We ran r2SCAN on NbMoCo intermetallic in I4mm, No. 107 (remark: without LO-TO splitting) and found that its ω_max(Γ) is 258 cm-1. We ran r2SCAN+rVV10 on ScInGaCrO₆ in R3, No. 146 and found that its net magnetization is 0.30 μB per atom. We ran r2SCAN on PtCdIn intermetallic in P4/nmm, No. 129 and found that its electronic DOS in a window of about ±0.2 eV centered on the Fermi energy is 0.418 states/eV per atom. We ran PBEsol on UFe2P2 in P4/nmm (+1.5% biaxial strain in the (001) plane) and found that its a-axis lattice constant is 3.920 Å, its c-axis lattice parameter is 8.701 Å, its calculated density is 10.23 g/cc, its mean nearest-neighbour distance is 2.350 Å, its smallest first-neighbour distance of uranium is 2.913 Å and its d_max from U to its first coordination shell is 3.360 Å. We ran rVV10 on C₇H₄Cl₂O in P2₁, No. 4 (at 2 GPa) and found that its volume is 11.0 Å3/atom. As measured, C7H4Cl2O (P21) at ambient pressure has a volume of 12.56 Å³/atom (120 K, diffraction). When Y2Ag2In3 in C2/m is calculated with r2SCAN, the volume is 23.4 Å3/atom. We ran LAK on ordered KIn₀.₅Ga₀.₅Sb in Cm, No. 8 and found that its volume is 36.1 Å3/atom. We ran r2SCAN+D3(BJ) on naphthalene in P2₁/c, No. 14 (at 1 GPa) and found that its hole effective mass mh* harmonically averaged over directions is 2.026 mₑ. We ran r2SCAN on Ga₉SnBi₂ intermetallic in P4/mmm, No. 123 and found that its electronic DOS in a window of about ±0.4 eV centered on the Fermi energy is 0.412 states/eV per atom. We ran LDA on Hf₂ZrSe₄Te₂ in Cm, No. 8 (on the lattice of Hf2TiSe4Te2) and found that its electronic DOS in a window of about ±0.2 eV centered on the Fermi energy is 0.197 states/eV per atom. When C₁₀H₆N₂O₂ in P1̄, No. 2 is calculated with PET-OMAD-S+D3(BJ) (machine-learned potential), the polycrystalline shear modulus in the Voigt-Reuss-Hill approximation is 5.46 GPa, the E_VRH is 14.03 GPa and the Voigt-Reuss-Hill Poisson ratio ν_VRH is 0.284. We ran r2SCAN on MnCo2Se4 in C2/m and found that its calculated Eg is 0.00 eV. We ran MS-PBEl on FeB-type hafnium monosilicide and found that its volume is 16.9 Å3/atom. In the lab, it shows a volume of 16.97 Å³/atom (diffraction). When LuCoGa₅ intermetallic in P4/mmm, No. 123 is calculated with r2SCAN, the electronic DOS in a window of about ±0.2 eV centered on the Fermi energy is 0.262 states/eV per atom. When Rh4AgCu in Amm2 is calculated with r2SCAN, the volume is 14.0 Å3/atom. We ran r2SCAN on orthorhombic silver aluminate (+0.5% biaxial strain in the (001) plane) and found that its strong-absorption edge at α = 10 × 10⁴ cm⁻¹ is 4.155 eV, its reflectivity R(λ = 589 nm) is 11.37 %, its real refractive index (589 nm) is 2.010, its extinction coefficient κ (λ = 589 nm) is 0.105, its real refractive index (193 nm) is 2.083 and its extinction coefficient κ (λ = 193 nm) is 0.537.